Task: estimate the PET-OMat-S (machine-learned potential) result for ordered In₀.₅Al₀.₅N (No. 166) (+1% (0001) biaxial strain).
Answer: strain energy 3.104 meV per atom and mean in-plane normal stress in the tension-positive convention 4.521 GPa

Task: estimate the DFT-PBEsol result for wurtzite InN (+1.2% (0001) biaxial strain).
Answer: elastic tensor component C44 50.27 GPa, strain energy 3.128 meV per atom, mean in-plane normal stress in the tension-positive convention 2.921 GPa, Poisson's ratio ν_H in the Hill approximation 0.312, longitudinal sound speed in the polycrystalline material 5.396 km/s and isotropic aggregate V_S 2.818 km/s
As measured, InN (P63mc) has a C44 of 55 GPa (film, grazing-incidence inelastic x-ray scattering).

Q: What does DFT-PBEsol give for B1 YSb?
A: The density of states within about 0.2 eV of the Fermi energy is 0.149 states/eV per atom, the G_H is 36.67 GPa, the VRH-averaged elastic modulus E is 92.69 GPa, the elastic tensor component C11 is 162.2 GPa, the elastic tensor component C12 is 17.01 GPa and the elastic tensor component C44 is 22.34 GPa.

Q: What does EAM (force field) give for L11 CuNi?
A: The cell volume per atom is 11.3 Å³/atom.

Q: What does DFT-PBEsol give for In₂GaP₃ (No. 156)?
A: The crystallographic density D_x is 4.599 g/cc, the average nearest-neighbor distance is 2.447 Å, the a-axis lattice constant is 4.053 Å, the unit cell dimension c is 9.955 Å and the average nearest-neighbor distance at the 4-coordinate In site is 2.518 Å.

Q: What does PET-OMat-S (machine-learned potential) give for Ti₂CuRh (No. 123)?
A: The ΔE_f is -0.41 eV/atom.

Task: estimate the DFT-PBEsol result for L10 ZnPt (pressurized to 2.5 GPa).
Answer: relative volume variation -1.191 %

Q: What does DFT-PBEsol give for CsCl-type CdCa?
A: The bulk elastic modulus is 36 GPa.

Task: estimate the DFT (LDA) result for BaMg2BiAs (C2/m).
Answer: theoretical VBM–CBM gap 0.60 eV

Task: estimate the DFT-PBEsol result for fcc Al.
Answer: bulk elastic modulus 83 GPa
When it is measured, the bulk modulus is 70 GPa.

Q: What does DFT-PBEsol give for antifluorite Li₂S (No. 225) (-1.5% (110) biaxial strain)?
A: The bulk elastic modulus is 46 GPa.
In the lab, unstrained Li2S (Fm-3m) shows a bulk modulus of 41 GPa.

Task: estimate the DFT-PBE result for AlPtRuNb (No. 99).
Answer: density of states within about 0.2 eV of the Fermi energy 0.716 states/eV per atom and Fermi velocity averaged over the Fermi surface 3.911 10⁵ m/s

Task: estimate the HSE03 result for HfNiGe (F-43m) (-3.6% biaxial strain in the (001) plane).
Answer: theoretical VBM–CBM gap 0.48 eV

Q: What does GW (G0W0@PBE) give for In2PAs (P3m1)?
A: The theoretical VBM–CBM gap is 0.58 eV.

Task: estimate the DFT-PBEsol result for face-centered cubic Pd (pressurized to 6 GPa).
Answer: density of states within about 0.2 eV of the Fermi energy 2.054 states/eV per atom, Fermi velocity averaged over the Fermi surface 3.058 10⁵ m/s, G_H 60.23 GPa, VRH-averaged elastic modulus E 166.5 GPa, elastic tensor component C11 282.0 GPa and elastic tensor component C12 212.6 GPa
Measurements on Pd (Fm-3m) at ambient pressure find a C11 of 227 GPa (single crystal) and a C12 of 176.1 GPa (0 K, low-temperature limit). Measurements on Pd (fcc, Fm-3m) at ambient pressure find a shear modulus of 46.1 GPa and a Young's modulus of 117 GPa.

Q: What does DFT-PBEsol give for rocksalt LuS (No. 225) (remark: doubtful)?
A: The electron-phonon coupling constant λ is 0.728.

Q: What does DFT (LDA) give for Li2CuSb (F-43m)?
A: The bulk elastic modulus is 67 GPa.

Q: What does optB88-vdW give for Ag4Br3Cl (Pm-3m)?
A: The mixing energy relative to AgCl and AgBr in the Fm3̄m structure is 5.383 meV per atom.

Task: estimate the DFT-r2SCAN result for VCd3 (I4/mmm).
Answer: ΔE_f 0.18 eV/atom

Q: What does DFT-r2SCAN give for GaCu (P3m1)?
A: The bulk resistivity × MFP, basal plane is 7.297 10⁻¹⁶ Ω m² and the out-of-plane (c-axis) ρλ product is 8.995 10⁻¹⁶ Ω m².

Q: What does PET-OMat-S (machine-learned potential) give for PbZnS2 (P-4m2)?
A: The ΔE_f is -0.50 eV/atom.

Task: estimate the DFT-PBE result for LiI (No. 225).
Answer: cell volume per atom 27.7 Å³/atom
As measured, it has a volume of 27.00 Å³/atom (diffraction).

Task: estimate the r2SCAN+D3(BJ)-ATM+SOC result for MgYGe (No. 194).
Answer: theoretical VBM–CBM gap 0.00 eV

Task: estimate the DFT (LDA) result for B₂AlN₃ (No. 44) (remark: doubtful).
Answer: reciprocal of the direction-averaged inverse hole effective mass 0.787 m₀